crystal, space group, case, method, remark, result, measured
Al2SSe2, No. 44, -, PET-MAD-S 1.6+D3(BJ) (machine-learned potential), -, energy of formation -1.10 eV per atom, -
ordered K2PtSTe0.5Se0.5, No. 8, -, PET-OMAD-S (machine-learned potential), -, bulk modulus 30 GPa, -
SrNbNO2, No. 99, [100]–[001] shear strain: +3%, GW (G₀W₀@PBE), -, calculated smallest direct gap 3.275 eV, "unstrained SrNbNO2 (alloy, I4/mcm): band gap = 1.9 eV (optical absorption edge)"
La6MnZnN2, No. 139, -1.2% (110) biaxial strain, r²SCAN, doubtful; without LO-TO splitting, top optical phonon 370 cm⁻¹, -
Ag2CuRu, No. 99, -, MACE-MPA-0 (machine-learned potential), -, elastic constant C44 57.14 GPa; Poisson's ratio (Hill average) 0.346; longitudinal speed of sound in a polycrystal 4.109 km/s; transverse speed of sound in a polycrystal 1.994 km/s; elastic Debye temperature 268.4 K, -
Li2AcAlTe3S, No. 8, -, MACE-MPA-0 (machine-learned potential), -, volume 28.3 Å³ per atom, -
ordered In0.75Ga0.25As0.5Sb0.5, No. 25, -, r²SCAN+D4, -, calculated band gap 0.00 eV, -
LaScPt2Zn, No. 119, +3% (001) biaxial strain, GGA-PBEsol, -, volume 20.8 Å³ per atom, -